At the DFT-LDA level, PtAs2 (platinum diarsenide) (No. 15) shows an E_f of -0.32 eV/atom. Experimentally, PtAs2 (Pa-3) has a formation enthalpy of -175.7 kJ/mol, or -0.6071 eV/atom (powder, 298 K, torsion effusion decomposition pressures).
At the GGA-PBEsol level, MgPtPd2 (No. 123) shows a C13 of 151.8 GPa, a C33 of 221.0 GPa, a C44 of 91.45 GPa, a VRH Poisson's ratio of 0.341, a longitudinal acoustic velocity (polycrystalline average) of 4.570 km s⁻¹ and a S-wave velocity of the polycrystalline material of 2.242 km s⁻¹.
According to HSE, InAsO4 (indium arsenate) (No. 141) has a computed minimum vertical band gap of 3.821 eV.
At the rVV10 level, MnS2 (manganese disulfide) (No. 166) shows an average DOS within approximately ±0.4 eV of the Fermi level of 0.359 states/eV per atom, an electron spin polarization in an energy window around EF of -22.65 % and a maximum site-projected spin moment of 2.833 μB. In experiments on MnS2 (pyrite, Pa-3), the ordered moment is 5 μB (for Mn).
At the GGA-PBEsol level, SrYAuSTe2 (Cmcm) (remark: doubtful) shows a me* of 0.65 mₑ.
At the MACE-MPA-0 (machine-learned potential) level, Pd2PtTe3Se3 (R3) shows a shear modulus (VRH average) of 20.47 GPa, a Young's modulus (Voigt–Reuss–Hill average) of 54.32 GPa, a maximum zone-centre phonon frequency ω_max of the modelled cell of 171.5 cm⁻¹, an energy of mixing ΔE_mix (reference states: PdTeSe and PtTeSe, both in space group P3m1) of -1.299 meV per atom, a VRH Poisson's ratio of 0.327 and a longitudinal acoustic velocity (polycrystalline average) of 3.129 km s⁻¹.
At the evGW0@r2SCAN level, V2MoO8 (No. 35) (-1.5% [010] uniaxial strain) shows a computed minimum vertical band gap of 3.007 eV.
At the r²SCAN level, L12 CrCo3 shows a mass density of 8.776 g/cm^3, an avg. NN distance rNN of 2.483 Å, a cell parameter a of 3.511 Å and an average of the 12 shortest interatomic distances from the Co site of 2.483 Å.